{"compound": "monoclinic TaNb3C2N2", "space_group": "C2/m, #12", "system": "ε_biax = +1.5% in the (100) plane", "method": "DFT (PBE)", "density of states within about 0.2 eV of the Fermi level [states/eV per atom]": 0.361, "energy relative to the unstrained cell [meV/atom]": 7.760, "mean in-plane stress, positive in tension [GPa]": 7.610}
{"compound": "tetragonal CsBiNb2O7", "space_group": "P4/mmm, #123", "method": "MACE-MPA-0 (machine-learned potential)", "remark": "without LO-TO splitting", "top optical phonon [cm-1]": 874}
{"compound": "monoclinic InGaAlP3", "space_group": "Cm, #8", "system": "ε_biax = +1.5% in the (100) plane", "method": "DFT (PBEsol)", "theoretical smallest direct gap [eV]": 1.212}
{"compound": "monoclinic Zr3TiSiAl3", "space_group": "Pm, #6", "method": "PW91", "remark": "doubtful", "density of states at the Fermi level [states/eV per atom]": 0.628}
{"compound": "ZrSi2-type HfSi2", "method": "WC", "density of states within about 0.2 eV of the Fermi level [states/eV per atom]": 0.258}
{"compound": "rhombohedral Tl6TeO6", "space_group": "R-3, #148", "method": "PET-OMat-S (machine-learned potential)", "volume [Å³/atom]": 24}
{"compound": "orthorhombic TaNbN2", "space_group": "Imm2, #44", "system": "ε_biax = -2% in the (100) plane", "method": "PW91", "volume [Å³/atom]": 11}
{"compound": "monoclinic InAl3PAs3", "space_group": "Pm, #6", "system": "uniaxial [001] strain of -1.6%", "method": "DFT-LDA", "mean electron mass [m_e]": 0.27}
{"compound": "rhombohedral BaAu4Bi2", "space_group": "R-3m, #166", "system": "ε_biax = +2% in the (0001) plane", "method": "DFT (PBE)", "volume [Å³/atom]": 29}
{"compound": "tetragonal Sr3Ru2O7", "space_group": "I4/mmm, #139", "system": "uniaxial ε_[001] = -3.6%, ε_⊥ = 0", "method": "DFT (PBEsol)", "net moment [μB/atom]": 0.3}
{"compound": "trigonal Pb3Ge2Si", "space_group": "P3m1, #156", "method": "LAK", "theoretical band gap [eV]": 0.0}
{"compound": "cubic GdLaPt4", "space_group": "F-43m, #216", "method": "DFT (PBEsol)", "volume [Å³/atom]": 19}
{"compound": "orthorhombic Sr5Ti4CrO15", "space_group": "Cmmm, #65", "method": "PBE+U", "lattice constant a [Å]": 5.573, "lattice constant b [Å]": 27.85, "lattice constant c [Å]": 3.920}
{"compound": "γ-TiH", "space_group": "P42/mmc", "system": "at 5 GPa", "method": "DFT (PBE)", "volume [Å³/atom]": 10}
{"compound": "reidite (ZrSiO4)", "space_group": "I4_1/a, #88", "system": "ε_biax = +0.5% in the (001) plane", "method": "DFT (PBE)", "lattice constant a [Å]": 4.796, "lattice constant c [Å]": 10.57, "density [g/cm³]": 5.009, "mean distance to the nearest neighbour [Å]": 1.752, "shortest distance from O to its first shell of neighbours [Å]": 1.670, "longest distance from O to its first shell of neighbours [Å]": 1.670, "experiment": "ZrSiO4 (scheelite-type, I41/a): a = 4.73, c = 10.48 Å (high-pressure phase); unstrained ZrSiO4 (scheelite type, I41/a): density 5.19 g/cm³"}
{"compound": "rhombohedral ZnSiN2", "space_group": "R3m, #160", "method": "DFT (PBEsol)", "mean electron mass [m_e]": 0.22}
{"compound": "marcasite-type RuAs2", "system": "ε_biax = +1% in the (001) plane", "method": "HSE06@PBE", "theoretical band gap [eV]": 1.0, "experiment": "unstrained RuAs2 (Pnnm): band gap 0.69 eV (powder, temperature-dependent resistivity)"}
{"compound": "rhombohedral SnSi3O8", "space_group": "R3m, #160", "method": "DFT (PBEsol)", "lowest optical phonon at the zone centre (negative if imaginary) [cm⁻¹]": -196.0}
{"compound": "orthorhombic SnSiO4", "space_group": "Cmmm, #65", "method": "HSE06@PBE", "theoretical band gap [eV]": 4.0}
{"compound": "monoclinic HfTi3N4", "space_group": "C2/m, #12", "method": "DFT (PBE)", "density of states within about 0.2 eV of the Fermi level [states/eV per atom]": 0.427}
{"compound": "orthorhombic LiBa2Fe3O6", "space_group": "Fmmm, #69", "method": "PBE+U", "net moment [μB/atom]": 0.0}
{"compound": "tetragonal LaTi2S4I", "space_group": "P4/mmm, #123", "method": "DFT (PBE)", "volume [Å³/atom]": 27}
{"compound": "orthorhombic PdPtNi6", "space_group": "Pmm2, #25", "system": "ferromagnetic", "method": "DFT-LDA", "remark": "doubtful: it includes the strain energy of another functional's geometry", "energy of formation [eV/atom]": 0.0}
{"compound": "tetragonal MgZnO2", "space_group": "P4/mmm, #123", "method": "GW (G0W0 from PBE)", "theoretical band gap [eV]": 2.9, "experiment": "Mg0.5Zn0.5O (alloy): band gap 4.5 eV (film)"}